DFT results

Li2PdAl intermetallic in F-43m, in the Li2AgAl lattice by PBEsol (remark: without LO-TO splitting) → top optical phonon 396 cm⁻¹
TaMn2 in P63/mmc, +1.6% biaxial strain in the (0001) plane by PBEsol (remark: without LO-TO splitting) → top optical phonon 300 cm⁻¹
CdSiO3 in R-3c, in the MgSiO3 lattice by PBE (remark: without LO-TO splitting) → top optical phonon 911 cm⁻¹
Mg2CdPAs in P3m1 by PET-OMAD-S (machine-learned potential) (remark: without LO-TO splitting) → top optical phonon 298 cm⁻¹
wurtzite CdSe in P63mc, -1.5% uniaxial deformation along [0001] by MACE-MPA-0 (machine-learned potential) (remark: without LO-TO splitting) → top optical phonon 167 cm⁻¹
Cu2CoAg intermetallic in Pmmm by MACE-MPA-0 (machine-learned potential) (remark: without LO-TO splitting) → top optical phonon 216 cm⁻¹
GeSi7 in P-43m, -2.25% isotropic strain within the (001) plane by GFN1-xTB (tight binding) (remark: without LO-TO splitting) → top optical phonon 460 cm⁻¹
GaB3P4 in P-43m by PBEsol (remark: without LO-TO splitting) → top optical phonon 710 cm⁻¹
La2NClI2 in P-4m2 by SevenNet-l3i5 (machine-learned potential) (remark: without LO-TO splitting) → top optical phonon 295 cm⁻¹
KCd4P3 in R-3m by r²SCAN (remark: without LO-TO splitting) → top optical phonon 270 cm⁻¹
hafnium zirconium niobium nitride (HfZrNbN3) in I4mm by MACE-MPA-0 (machine-learned potential) (remark: without LO-TO splitting) → top optical phonon 494 cm⁻¹
rhombohedral Sb by LDA (remark: without LO-TO splitting) → top optical phonon 146 cm⁻¹ [experiment: highest zone-centre phonon 149.2 cm⁻¹ (rhombohedral beta-phase (grey arsenic type), Raman spectroscopy)]
SnGeO2 in P4/nmm, +3% biaxial strain in the (001) plane by rev-vdW-DF2 (remark: without LO-TO splitting) → top optical phonon 493 cm⁻¹
fluorite-type CoSi2 in Fm-3m, +1.2% uniaxial strain along [111] by LDA (remark: without LO-TO splitting) → top optical phonon 347 cm⁻¹
IrCuAl2 in P4mm by PET-OMat-S (machine-learned potential) (remark: without LO-TO splitting) → top optical phonon 361 cm⁻¹
NbVGa6 in C2/m by MACE-MPA-0 (machine-learned potential) (remark: without LO-TO splitting) → top optical phonon 212 cm⁻¹
Pb3ZrSn2O9 in Pmm2 by PBEsol (remark: without LO-TO splitting) → top optical phonon 721 cm⁻¹
diamond-cubic Ge in Fd-3m by LAK (remark: without LO-TO splitting) → top optical phonon 290 cm⁻¹ [experiment: highest zone-centre phonon 301 cm⁻¹ (Raman spectroscopy)]
Si in C2/m by Tersoff (force field) (remark: without LO-TO splitting) → top optical phonon 616 cm⁻¹ [experiment: Si (diamond cubic, Fd-3m): highest zone-centre phonon 520 cm⁻¹ (single crystal, micro-Raman)]
Hf3PtS3Se5 in P3m1 by MACE-MPA-0+D3(BJ) (machine-learned potential) (remark: without LO-TO splitting) → top optical phonon 310 cm⁻¹
AuAlTe2 in P3m1 by SevenNet-0 (machine-learned potential) (remark: without LO-TO splitting) → top optical phonon 307 cm⁻¹
Al2Cu in P-3m1, +2% biaxial strain in the (0001) plane by EAM (force field) (remark: without LO-TO splitting) → top optical phonon 327 cm⁻¹
rocksalt SrO, under 20 GPa by SCAN (remark: without LO-TO splitting) → top optical phonon 308 cm⁻¹ [experiment: SrO (Fm-3m) at ambient pressure: highest zone-centre phonon 224 cm⁻¹]
GaAl2 in P-3m1, -1.2% biaxial strain in the (0001) plane by LDA (remark: doubtful: the k-mesh, or the interpolation on it, may be too coarse; without LO-TO splitting) → top optical phonon 268 cm⁻¹